First-principles data

formula; symmetry; case; theory; calculated electronic band gap [eV]; lab value
RbCu3S2; C2/m; -; r²SCAN0; 2.5; -
merenskyite (PdTe2); -; -2.25% [0001] uniaxial strain, lateral dimensions fixed; TM; 0.0; unstrained PdTe2 (P-3m1): band gap 0 eV (a metal, no gap)
monoclinic ordered Hf0.5Ti0.5Se2; P2/m; -; HSEsol; 0.4; -
monoclinic GaAl3PAs3; Cm; lattice parameters set to GaAl3PSb3 values; HSE06; 1.1; -
TiAl2Si; Cmcm; -; HSE06; 0.0; -
trigonal CsLuSe2; P-3m1; -; r2SCAN; 2.3; -
Ag3NbS2TeSe; Cm; -2% biaxial strain in the (001) plane; PBEsol; 1.2; -
tetragonal VS2; P42/mnm; -; PBEsol+DMFT; 0.0; -
LuVSe4; I41/a; -; r2SCAN; 0.2; -
orthorhombic Sr2Ag; Pnnm; at p = 2 GPa; HSE06; 0.0; -
rhombohedral VGaF6; R-3; +2.25% biaxial (0001) strain at constant perpendicular cell length; HSE12s; 4.9; -
rhombohedral CaCdBr2; R-3m; -; LDA; 1.1; -
orthorhombic LaGaSe2; Pmc21; -; LDA; 0.4; -
HfMn4Zn; F-43m; -; HSE06; 0.0; -
Ti2HgI2Br2; C2/m; -; HSE06; 0.5; -
orthorhombic InGaAlP3; C2221; -; HSE06; 2.3; -
trigonal NbTaCN; P31m; -; HSE06; 0.0; -
MgCd4S2Se3; R3m; -; HSE06; 1.7; -
rhombohedral La2MnFeO6; R-3; -; LDA; 0.0; -
orthorhombic Ga4AlAs2Sb3; Imm2; -; evGW0@r²SCAN; 1.0; -
rhombohedral CdZn6S7; R3m; -; HSE06; 2.8; -
half-Heusler MgPtSb; -; -; HSE12; 0.0; -
rhombohedral VSn2S6; R-3; lattice parameters set to ZrSn2S6 values; r²SCAN+rVV10; 0.0; -
Nb3PtN; Pmmm; -; r²SCAN+SOC; 0.0; -